DFT results

BaSr2CaIr4 (Pm) (1 + 1 superlattice) was studied in LAK (remark: doubtful: it includes the strain energy of another functional's geometry), where its formation enthalpy equals -0.43 eV per atom. Co2S2SeTe (Pm, monoclinic) (1 + 1 superlattice) was studied in GGA-PBEsol, where its formation enthalpy equals -0.37 eV per atom. Within GGA-PBEsol, HfMn4Zn (F-43m, cubic) is found to have a formation enthalpy of -0.10 eV per atom. Zn2SnGeAs4 (I-4) (1 + 1 superlattice) was studied in PBEsol+D3(BJ) (remark: doubtful: it includes the strain energy of another functional's geometry), where its formation enthalpy equals -0.07 eV per atom. Within PET-OMAD-S+D3(BJ) (machine-learned potential), Ag2AlGaS4 (I-4) (1 + 1 superlattice) is found to have a formation enthalpy of -0.68 eV per atom. Cl2Eu2FH (P21/m, monoclinic) (2 + 2 superlattice) was studied in GGA-PBEsol, where its formation enthalpy equals -2.39 eV per atom. Within PET-OMat-S (machine-learned potential), C3MgZn (P2/m, monoclinic) (1 + 1 superlattice) is found to have a formation enthalpy of 0.33 eV per atom. Within PET-OMat-S (machine-learned potential), Sr2Ni2Cu2SiGe (P3m1) (1 + 1 superlattice) is found to have a formation enthalpy of -0.36 eV per atom. Within GGA-PBEsol, Al3Hf2 (Fdd2, orthorhombic) is found to have a formation enthalpy of -0.43 eV per atom. Ag2AlInSe4 (P21, monoclinic) (2 + 2 superlattice) was studied in HSE (remark: doubtful: it includes the strain energy of another functional's geometry), where its formation enthalpy equals -0.57 eV per atom. Ta3Nb3Te2 (R32) (1 + 1 superlattice) was studied in WC (remark: doubtful: it includes the strain energy of another functional's geometry), where its formation enthalpy equals -0.10 eV per atom. CdI2-type NiO2 was studied in rVV10, where its formation enthalpy equals -0.87 eV per atom. Within DFT-LDA, CrMg2MoN4 (P-6m2, hexagonal) (1 + 1 superlattice) (remark: doubtful: it includes the strain energy of another functional's geometry) is found to have a formation enthalpy of -1.18 eV per atom. Ag3InMg2 (P-3m1, trigonal) was studied in HSE (remark: doubtful: it includes the strain energy of another functional's geometry), where its formation enthalpy equals -0.20 eV per atom. GeIr (Pnma, orthorhombic) was studied in MS-B86bl (remark: doubtful: it includes the strain energy of another functional's geometry), where its formation enthalpy equals -0.33 eV per atom. Experimentally, it has a formation enthalpy of -0.343 eV per atom (by direct synthesis calorimetry). Ba2Ca2Mg3Cd (Cmm2) (2 + 2 superlattice) was studied in PET-OMat-S (machine-learned potential), where its formation enthalpy equals -0.10 eV per atom. HfSSe3Zr (Pm, monoclinic) was studied in rev-vdW-DF2, where its formation enthalpy equals -1.45 eV per atom. BaCaSi4 (P6/mmm) (1 + 1 superlattice) was studied in optPBE-vdW, where its formation enthalpy equals -0.32 eV per atom. Cu3Ir2Ru3 (P-3m1, trigonal) (2 + 2 superlattice) was studied in OFR2 (remark: doubtful: it includes the strain energy of another functional's geometry), where its formation enthalpy equals 0.11 eV per atom. Within r2SCAN-L, GeSSe (P21/c, monoclinic) (2 + 2 superlattice) (remark: doubtful: it includes the strain energy of another functional's geometry) is found to have a formation enthalpy of -0.32 eV per atom. NiMoAs2 (P63/mmc) was studied in GGA-PBEsol, where its formation enthalpy equals -0.34 eV per atom. BiInAsP (R3m) (4 + 4 superlattice) was studied in r²SCAN (remark: doubtful: it includes the strain energy of another functional's geometry), where its formation enthalpy equals 0.07 eV per atom. Ti3Al (Pmmn) was studied in r²SCAN, where its formation enthalpy equals -0.30 eV per atom. In experiments on Ti3Al (P63/mmc), the formation enthalpy is -100.4 kJ/mol (300 K). Within DFT-LDA, AlTa2W (P4/mmm, tetragonal) (remark: doubtful: it includes the strain energy of another functional's geometry) is found to have a formation enthalpy of -0.09 eV per atom.